Calculated properties

crystal; space group; case; method; remark; result; measured
beta-chromium orthophosphate; Cmcm; +1.5% (001) biaxial strain; r2SCAN; not the ground state; "unit-cell edge length a 5.247 angstrom; unit-cell parameter b 7.892 angstrom; length of lattice vector c 6.072 angstrom; mass per unit volume 3.882 g cm⁻³; ⟨d_NN⟩ 1.604 angstrom; smallest first-neighbour distance of phosphorus 1.505 angstrom"; CrPO4 (Cmcm): a = 5.165, b = 7.75, c = 6.131 Å (on the paper's own axes)
Ge3Si3N8; Pm; +0.75% (001) biaxial strain; PBEsol; -; atomic volume 11 Å³/atom; -
HfVSi2; Pmn2_1; -; LDA; -; electronic DOS in a window of about ±0.2 eV centered on the Fermi energy 0.641 states/eV per atom; -
Zr4Fe6CoSi6; Im-3m; -; PBE; -; formation energy per atom -0.7 eV/atom; -